Simulation summary

With GW (G0W0@PBE), we obtain for MoSSe [P63mc] (remark: doubtful) a calculated band gap of 1.1 eV. Measurements on MoSSe (Janus 1H monolayer, P3m1) find an optical gap of 1.75 eV (monolayer, 77 K, photoluminescence). Calculations on Pb6S5Se [C2/m] with r2SCAN meta-GGA yield a calculated band gap of 0.7 eV. With PBE+D4, we obtain for Li₂NaRbO₂ [Pmn2₁] a calculated band gap of 1.7 eV. With HSE03, we obtain for CdI2-type MgI2 [P-3m1] (+1.6% biaxial strain in the (0001) plane) a calculated band gap of 4.1 eV. With PBE0@PBE, we obtain for MgZn3S2Se2 [P3m1] (+1% uniaxial strain along [1-100]) a calculated band gap of 3.4 eV. Calculations on CsCl-type MgRh [Pm3̄m] with r2SCAN meta-GGA yield a calculated band gap of 0.0 eV. Calculations on Y2ScAsN4 [Pmm2] with GGA-PBE yield a calculated band gap of 0.3 eV. With MS2, we obtain for Ga₂PAs [Pmc2₁] (+3.6% uniaxial strain along [010]) a calculated band gap of 0.9 eV. Experimentally, unstrained GaP0.5As0.5 (alloy, F-43m) has a band gap of 2.05 eV. With GLLB-SC, we obtain for ZnCdTe₂ [R3m] a calculated band gap of 1.4 eV. Calculations on BaB₆ [Pm3̄m] (-1.5% biaxial strain in the (111) plane) with GGA-PBEsol yield a calculated band gap of 0.0 eV. Calculations on CuNiRu₂ [R3m] (on the lattice of Co2NiCu) with SCAN yield a calculated band gap of 0.0 eV. With r2SCAN meta-GGA, we obtain for a 2D sheet of MoTaS₂Se₂ a calculated band gap of 0.0 eV. With r2SCAN meta-GGA, we obtain for TiZr₂N₃ [C2/m] (C2/m order with 50% unlike pairs) a calculated band gap of 0.0 eV. With WC, we obtain for cubic ZnTe (-1.5% biaxial strain in the (001) plane, other dimensions held) a calculated band gap of 1.3 eV. Measurements on unstrained ZnTe (sphalerite, F-43m) find a band gap of 2.25 eV (at Γ). Calculations on Zn2SeTe [P3m1] (+3% biaxial strain in the (0001) plane) with GGA-PBE yield a calculated band gap of 0.6 eV. Measurements on unstrained ZnSe0.5Te0.5 (alloy, F-43m) find a band gap of 2.12 eV. Calculations on a 2D sheet of Mo₂TaS₅Se with r2SCAN meta-GGA yield a calculated band gap of 0.0 eV. Calculations on AlBN₂ [P3m1] (-3% biaxial strain in the (0001) plane) with HSE06@PBE yield a calculated band gap of 4.8 eV. With HSE03, we obtain for InSc₂YN₄ [I4̄m2] a calculated band gap of 1.6 eV. With HSE06 hybrid DFT, we obtain for SiGe₅P₈ [Pm] a calculated band gap of 0.4 eV. With GGA-PBE, we obtain for MoNbN₂ [P6̄m2] (+2% biaxial strain in the (0001) plane, other dimensions held) a calculated band gap of 0.0 eV. Calculations on ZnCdMg₂S₄ [Pm] (on the lattice of Mg2CdZnSe4) with HSE06@PBE yield a calculated band gap of 2.6 eV. With PW91, we obtain for wurtzite AlN (+3.6% shear strain between [0001] and [11-20]) a calculated band gap of 4.0 eV. Experimentally, unstrained AlN (wurtzite, P63mc) has a band gap of 6.2 eV (300 K, direct). With HSE06@PBE, we obtain for Sn₂PbBaO₆ [P4/mmm] a calculated band gap of 2.4 eV. With HSE06@PBE, we obtain for Hf₅SiN₈ [R3̄m] a calculated band gap of 2.2 eV.